Calculated properties

CaC2-type SrC2 by HSE06 → computed band gap 2.79 eV
V2Al in Fmmm by r2SCAN → density of states within about 0.2 eV of the Fermi level 0.788 states/eV per atom, mean Fermi velocity 3.254 10⁵ m/s, shear modulus (Hill average) 78.08 GPa, Young's modulus (Hill average) 202.6 GPa, energy relative to the I4/mmm structure 41.90 meV/atom, Poisson's ratio (Hill average) 0.297
Pb4H6Cl10Si4 in P-1, at a pressure of 4.5 GPa by HISS → computed smallest direct gap 2.539 eV
Ti3Cu in Pm-3m by PBEsol → volume 15.0 Å³/atom; vs expt.: Ti3Cu (P4/mmm): volume 15.53 Å³/atom (diffraction)
ordered In0.5Al0.5Se in I-42d by r2SCAN → volume 27.9 Å³/atom
B2S2O9 in C2 by r2SCAN+rVV10 (remark: doubtful) → hole mass (harmonic mean over directions) 2.813 m_e
BaCu2TiS4 in I222, at a pressure of 4.5 GPa by HSE06 → computed band gap 1.33 eV
GeBr4 in I-42m, at 1.5 GPa by HSE06+D3 → computed band gap 4.20 eV
TaWN in P4/nmm by PBEsol → volume 12.3 Å³/atom
CuSiF6 in P-31c by LDA+U → net magnetic moment 0.12 μB/atom
Rb2PbTe2 in Ibam by r2SCAN (remark: doubtful) → mean electron effective mass 0.93 m_e
Mg2ZrTaN4 in P2/m by HSEsol+SOC → computed band gap 0.00 eV